First-principles data

fcc Ag, pressure: 10 GPa | PBE+D3(BJ) | N(E) within ~0.2 eV of E_F: 0.251 states/eV per atom | mean Fermi speed: 14.57 10⁵ m/s | direction-averaged ω_p: 9.491 eV | directionally averaged resistivity–mean free path product: 8.046 10⁻¹⁶ Ω m²; vs lab value: Ag (Fm-3m) at ambient pressure: plasma energy = 9.02 eV (Drude fit to optical data)
zinc-blende BP, -3% (111) biaxial strain | PBEsol+D3(BJ) | average volume per atom: 10.7 Å³/atom; vs lab value: unstrained BP (F-43m): volume = 11.68 Å³/atom (diffraction)
NaHF2 (space group R-3m) | r²SCAN | formation energy per atom: -2.41 eV/atom; vs lab value: formation enthalpy = -920.27 kJ/mol (298 K)
scheelite-type MoCaO4 | LDA | average volume per atom: 12.1 Å³/atom; vs lab value: volume = 12.98 Å³/atom (diffraction)